Compound  Symmetry  System  lab value  Method  Remark  Result
half-Heusler NiTiSi  -  -  -  PET-MAD-S 1.6 (machine-learned potential)  without LO-TO splitting  highest phonon wavenumber at q = 0 (without LO–TO splitting) 359 cm^-1
SrLi4Se2Br2  P4/mmm, no. 123  under uniaxial strain of -0.75% in the [110] direction  -  PW91  -  directionally averaged hole effective mass (harmonic mean) 0.854 mₑ
AgAu5Sn2  Pm  on the lattice of AgCu5Sn2  -  LDA  -  nearest-neighbor distance averaged over all atoms 2.659 Å; Au-site bond length averaged over the 12 nearest neighbours 2.719 Å
SiGe5N8  Pm  +1.5% biaxial strain in the (010) plane, other dimensions held  -  PET-OMat-S (machine-learned potential)  -  energy difference ΔE with respect to the unstrained lattice 7.449 meV/atom; mean in-plane stress (negative in compression) 6.257 GPa
B5AlSb6  Cm  -  -  GGA-PBE  -  ΔE_f 0.36 eV atom⁻¹
CuAl  R-3m, no. 166  -  CuAl (C2/m): formation enthalpy = -9.8 kcal/mol (298 K)  GGA-PBEsol  doubtful: it includes the strain energy of another functional's geometry  ΔE_f -0.11 eV atom⁻¹
ordered Ta0.25Nb0.75N  Fmm2, no. 42  -  -  GGA-PBEsol  -  V/N 10.6 Å³ per atom
rock-salt AgCl  -  -  highest zone-centre phonon = 105 cm⁻¹ (290 K, far-infrared reflection)  GGA-PBE  without LO-TO splitting  highest phonon wavenumber at q = 0 (without LO–TO splitting) 95 cm^-1
Au  Im-3m, no. 229  -  Au (Fm-3m): volume = 16.96 Å³/atom (diffraction)  r2SCAN+rVV10  -  V/N 17.4 Å³ per atom
WO3  P4/nmm, no. 129  -2% isotropic strain within the (001) plane  unstrained WO3 (P4/nmm): volume = 13.83 Å³/atom (diffraction)  LDA  -  V/N 13.3 Å³ per atom
TaInBa2O6  P4/mmm, no. 123  -  -  GGA-PBEsol  without LO-TO splitting  highest phonon wavenumber at q = 0 (without LO–TO splitting) 751 cm^-1
ordered Ba0.5Sr0.5O  R-3m, no. 166  in the BaHgO2 lattice  -  AM05  -  calculated bandgap energy 0.00 eV
Al2RhRu3Ti2  P4/mmm, no. 123  +2% isotropic strain within the (001) plane  -  GGA-PBEsol  -  V/N 14.2 Å³ per atom
AlGaS3  R-3, no. 148  -  -  GGA-PBEsol  -  elastic stiffness c33 169.5 GPa; elastic stiffness c44 30.94 GPa; directionally averaged hole effective mass (harmonic mean) 0.601 mₑ
Al8Au4Y  I4/mmm, no. 139  -  -  PET-OMat-S (machine-learned potential)  without LO-TO splitting  highest phonon wavenumber at q = 0 (without LO–TO splitting) 401 cm^-1
wurtzite BN  -  -  BN (hexagonal (h-BN), P63/mmc): smallest direct gap = 6.45 eV (film, doped, 300 K, photocurrent excitation spectroscopy)  HSE06@PBE  -  calculated min. direct gap 9.985 eV